When ZnCu2GeSe4 (I-4) is measured, the band gap is 1.38 eV (powder, diffuse reflectance).
Task: estimate the HSE03 result for kesterite ZnCu2GeSe4.
Answer: theoretical E_gap 0.9 eV

Task: estimate the GGA-PBEsol result for AlPd6 in R-3.
Answer: theoretical E_gap 0.0 eV

Q: What does r²SCAN give for the BiHgBaNa (110) surface in F-43m (slab thickness = 14.1 Å)?
A: The theoretical E_gap is 0.7 eV.

Task: estimate the HSE03 result for the Cu2Ag3Au2 (110) surface in Cmmm (slab thickness = 12.0 Å).
Answer: theoretical E_gap 0.0 eV

Q: What does r²SCAN give for the Ni8W (001) surface in I4/mmm (slab thickness = 7.1 Å)?
A: The theoretical E_gap is 0.0 eV.

Task: estimate the HSE result for the Au4Pd3 (010) surface in Immm (slab thickness = 5.9 Å).
Answer: theoretical E_gap 0.0 eV

Q: What does HSE give for a thin (100)-oriented layer of Al2NbTa2 (thickness: approx. 14 Å, indexing: ordered cell)?
A: The theoretical E_gap is 0.0 eV.

Task: estimate the HSEsol result for Al5Ni2CoRu2 in P4mm.
Answer: theoretical E_gap 0.0 eV